Formula & Space group & System & Functional & Remark & Result & experiment \\
\hline
SnRuS & P21/c & - & r²SCAN+rVV10 & - & net magnetization 0.00 μB per atom & - \\
silver nickel oxide (Ag3Ni2O4) & #194 & - & r²SCAN & - & average volume per atom 11.6 Å³ per atom & volume = 11.72 Å³/atom (diffraction) \\
K5Ni2F11 & P4mm & - & r²SCAN+U & - & average volume per atom 15.9 Å³ per atom & - \\
Mg3TeSe2 & #160 & compare: mixture & PBE against the same mixture & - & formation energy from competing phases (GGA-PBE) 9 meV per atom & - \\
Li6CuFe2O10 & C2/m & - & r²SCAN+U & the magnetic order is undecided & net magnetization 0.05 μB per atom & - \\
Ba2Pb & Pnma & - & HSE & - & calculated bandgap 0.38 eV & - \\
Cs2UO2Br4 & P21/c & - & r²SCAN & - & bulk modulus 11 GPa & - \\
Ag3SiF7 & #8 & - & HSE & - & average volume per atom 14.6 Å³ per atom & - \\
gadolinium hydride (GdH3) & #194 & - & r²SCAN & - & highest magnetic moment on any atom 6.81 Bohr magnetons; Js 0.00 T; magnitude of the spin polarisation of the Fermi-level density of states 0.0 %; energy change from FM to the most stable non-FM ordering -1 meV per magnetic atom & - \\
MgPd2Cd & P4/mmm & no spin & r²SCAN & - & bulk modulus 116 GPa & - \\
intermetallic Ta2Co & #227 & - & r²SCAN & - & formation energy per atom 0.01 eV atom⁻¹ & - \\
MnTaO3F & #9 & - & a test of r²SCAN+U's magnetic order (no splitting calculated) & - & HSE06-calculated average altermagnetic (AM) splitting of opposite-spin bands 0.000 eV & - \\